Simulation summary

When ordered LiTa₀.₅Nb₀.₅O₃ in R3̄, #148 is calculated with GGA-PBE, the computed smallest direct gap is 2.976 eV.
We ran GGA-PBEsol on ordered Ga₀.₅In₀.₅ in R3̄m, #166 and found that its density of states within about 0.2 eV of the Fermi level is 0.361 states/eV per atom and its mean Fermi velocity is 14.13 10⁵ m/s.
We ran GGA-PBE on Co₆Zn₅Al₂ in P6₃/mmc, #194 and found that its largest spin moment on one atom is 1.280 μB.
We ran r²SCAN on a sheet of SnZnSe₂ (remark: doubtful) and found that its electron affinity is 4.88 eV.
We ran GGA-PBEsol on NbWO4 in Cmmm (-0.8% uniaxial strain along [100]) and found that its volume is 11.2 Å³ per atom.
When In₂GaAsSb₂ in P3m1, #156 is calculated with r2SCAN+rVV10, the volume is 30.4 Å³ per atom.
When CdZn7Te8 in R3m is calculated with bond-order (force field), the volume is 28.1 Å³ per atom.
When Ge5Si9 in Cm is calculated with PW91, the electron effective mass is 0.25 electron masses.
We ran PW91 on ordered GaP₀.₂₅As₀.₇₅ in Pc, #7 (+2% biaxial strain parallel to (010)) and found that its energy relative to the unstrained cell is 8.078 meV/atom and its mean in-plane stress, positive in tension is 2.732 GPa.
We ran DFT-LDA on ReSSe in R3m, #160 and found that its bulk modulus is 59 GPa.
We ran GGA-PBEsol on PbGeSi in Imma, #74 (in the SnGeSi lattice) and found that its mean distance to the nearest neighbour is 2.467 Å and its mean distance from the Pb site to its 4 nearest neighbours is 2.729 Å.
When Ru2CoNiSi8 in C2/m (+2% biaxial strain in the (001) plane, other dimensions held) is calculated with GGA-PBE, the density of states within about 0.4 eV of the Fermi level is 0.258 states/eV per atom, the energy relative to the unstrained cell is 12.54 meV/atom and the mean in-plane stress, positive in tension is 6.943 GPa.
When Eu₃Co₇Ni₂Ga₆ in Amm2, #38 is calculated with PBE+U, the magnetic moment is 0.89 μB per atom.
When ordered WGe₀.₅Si₁.₅ in Amm2, #38 is calculated with LAK, the formation energy is -0.08 eV per atom.
When ordered In₀.₅Al₀.₅SnO₃ in R3, #146 (+0.5% biaxial strain parallel to (0001)) is calculated with GGA-PBEsol, the electron effective mass is 1.29 electron masses.
When a sheet of GeSSe is calculated with HSE, the computed smallest direct gap is 1.427 eV.
When zinc-blende BP in F4̄3m, #216 is calculated with GGA-PBE, the shear modulus (Hill average) is 161.7 GPa, the Young's modulus (Hill average) is 364.4 GPa, the elastic constant C11 is 339.7 GPa, the elastic constant C12 is 74.02 GPa and the elastic constant C44 is 184.4 GPa. In the lab, it shows a shear modulus of 136 GPa, a Young's modulus of 324 GPa, a C11 of 315 GPa (cubic, single crystal, 298 K), a C12 of 100 GPa (293 K) and a C44 of 160 GPa (293 K).
When ordered Li₀.₂₅Na₁.₇₅O in C2/m, #12 is calculated with AM05 (remark: doubtful: it includes the strain energy of another functional's geometry), the formation energy is -1.12 eV per atom.
When SnGe₂O₆ in C2, #5 (ordering with C2 symmetry, 67% of pairs unlike) is calculated with GGA-PBE, the volume is 15.6 Å³ per atom.
When ordered Ge₀.₅Si₀.₅O₂ in Cmmm, #65 (+3% biaxial strain parallel to (001)) is calculated with GLLB-SC, the computed smallest direct gap is 5.006 eV.
When InN in P6₃/mmc, #194 is calculated with GGA-PBEsol, the bulk modulus is 166 GPa. In the lab, InN (P63mc) shows a bulk modulus of 125.5 GPa (powder, x-ray diffraction in a diamond-anvil cell).
We ran PET-OMAD-S (machine-learned potential) on Ag3Cu3Sn2 in Pm (+0.75% biaxial strain in the (001) plane) and found that its energy relative to the unstrained cell is 0.401 meV/atom and its mean in-plane stress, positive in tension is 0.542 GPa.
We ran PET-OMAD-S (machine-learned potential) on Mg₂Pt₃O₈ in P6₃mc, #186 and found that its elastic constant C44 is 44.50 GPa, its Poisson's ratio (Hill average) is 0.311, its longitudinal speed of sound in a polycrystal is 4.978 km/s, its transverse speed of sound in a polycrystal is 2.606 km/s and its elastic Debye temperature is 386.4 K.
We ran SevenNet-l3i5 (machine-learned potential) on SbGa₂AlN₄ in P4̄2m, #111 (remark: without LO-TO splitting) and found that its highest zone-center phonon is 607 cm⁻¹.
We ran GGA-PBEsol on MgMnO₂ in C2/m, #12 and found that its largest spin moment on one atom is 4.358 μB.
We ran GGA-PBEsol on NbSiC2 in P3m1 (-0.75% uniaxial strain along [1-100]) and found that its mean transverse strain is 0.182 %.
We ran GGA-PBEsol on Sr2MgWO6 in I4/m (+0.8% uniaxial strain along [001]) and found that its lattice constant a is 5.543 Å, its lattice constant c is 8.034 Å, its density is 6.451 g/cm³, its mean distance to the nearest neighbour is 2.071 Å, its shortest distance from O to its first shell of neighbours is 1.922 Å and its longest distance from O to its first shell of neighbours is 2.083 Å. In experiments on unstrained Sr2MgWO6 (I4/m), a = 5.588, c = 7.949 Å (295 K, X-ray diffraction).
When MnCoNiPb in F4̄3m, #216 (in the MnCoNiSn lattice) is calculated with GGA-PBEsol, the density of states within about 0.2 eV of the Fermi level is 0.895 states/eV per atom, the mean Fermi velocity is 3.151 10⁵ m/s, the spin polarisation near the Fermi level is -44.94 % and the largest spin moment on one atom is 3.370 μB.
When Pb₅C₄Ge in R3m, #160 is calculated with rev-vdW-DF2, the volume is 21.4 Å³ per atom.
When RuSe2 in Pa-3 is calculated with DFT-LDA, the longitudinal speed of sound in a polycrystal is 6.005 km/s, the transverse speed of sound in a polycrystal is 3.520 km/s and the elastic Debye temperature is 446.8 K.
We ran GGA-PBEsol on K3As in Fm-3m and found that its volume is 32.2 Å³ per atom. When K3As (P63/mmc) is measured, the volume is 36.99 Å³/atom (diffraction).
When RbNb2O5 in Cmmm is calculated with r²SCAN, the density is 5.716 g/cm³, the mean distance to the nearest neighbour is 2.108 Å, the lattice constant a is 4.143 Å, the lattice constant b is 12.53 Å, the lattice constant c is 3.932 Å and the mean distance from the Nb site to its 5 nearest neighbours is 2.016 Å.